Q: What does EV93 give for cubic aluminum fluoride AlF₃ [Pm3̄m]?
A: The average electronic part of the relative permittivity is 1.865, the directionally averaged long-wavelength refractive index is 1.366 and the birefringence (ne − no) is 0.000.
Experiment gives AlF3 (triclinic) a refractive index of 1.38 (at 589 nm).

Task: estimate the hybrid DFT (HSE06) result for zinc-blende SiGe [F-43m] (-1.2% biaxial strain in the (110) plane).
Answer: volume 21.0 Å^3/atom

Q: What does DFT (r2SCAN) give for Zr3Sn [P63/mmc]?
A: The N(E) within ~0.2 eV of EF is 0.809 states/eV per atom.

Task: estimate the PBE0 result for trigonal scandium silver selenide ScAgSe₂ [P3̄m1] (pressurized to 1 GPa).
Answer: computed lowest direct bandgap 2.631 eV

Task: estimate the BEEF-vdW result for HgAlTeI [P3m1] (remark: without LO-TO splitting).
Answer: ω_max(Γ) 412 cm-1

Task: estimate the DFT (r2SCAN) result for ScGaAlN3 [I4mm] (+1.6% uniaxial strain along [001]).
Answer: strain energy per atom 1.983 meV per atom and uniaxial stress σ (positive in tension) 4.040 GPa

Q: What does DFT (r2SCAN) give for anti-ThCr2Si2-type Gd₂BiO₂ (under biaxial strain of +1% in the (001) plane)?
A: The lowest Γ-point phonon frequency excluding acoustic modes (imaginary reported as negative) is 52.47 cm-1.

Q: What does DFT (r2SCAN) give for tetragonal ordered In₀.₂₅Ga₀.₇₅N [P4̄m2] (+2.25% axial strain in the [100] direction)?
A: The volume is 12.5 Å^3/atom.

Q: What does hybrid DFT (HSE06) give for BaPt3Ga4 [P4/mmm]?
A: The volume is 19.9 Å^3/atom.

Task: estimate the B3PW91 result for tetragonal Li₂RaGeSe₄ [I4̄2m].
Answer: computed lowest direct bandgap 2.831 eV

Task: estimate the DFT (r2SCAN) result for hexagonal intermetallic SrAlGa₄ [P6/mmm] (using the SrMgGa₄ cell parameters).
Answer: N(E) within ~0.2 eV of EF 0.320 states/eV per atom, unscreened plasma energy averaged over polarisation directions 6.576 eV, bare in-plane plasma frequency ωp,ab 7.510 eV, ħω_p,c 4.112 eV, mean ρ0 × λ over crystal directions 12.75 10⁻¹⁶ Ω m² and resistivity–mean free path product in the basal plane 10.17 10⁻¹⁶ Ω m²

Q: What does AM05+SOC give for tetragonal intermetallic HfTiCu [I4mm] (remark: doubtful: it includes the strain energy of another functional's geometry)?
A: The formation energy from the elements is -0.11 eV/atom.

Q: What does rSCAN give for NaGaTe2 [P-4m2]?
A: The computed band-gap energy is 0.61 eV.

Q: What does hybrid DFT (HSE06) give for orthorhombic lanthanum ruthenium platinum silicide La₂RuPtSi₆ [Amm2]?
A: The bulk modulus B0 is 127 GPa.

Q: What does DFT (LDA) give for tetragonal intermetallic Ti₂Sn [I4/mmm]?
A: The volume is 17.2 Å^3/atom.
Experimentally, Ti2Sn (P63/mmc) has a volume of 17.81 Å³/atom (diffraction).

Task: estimate the DFT (PBEsol) result for cubic intermetallic TiPdNiGa [F4̄3m] (remark: without LO-TO splitting).
Answer: ω_max(Γ) 227 cm-1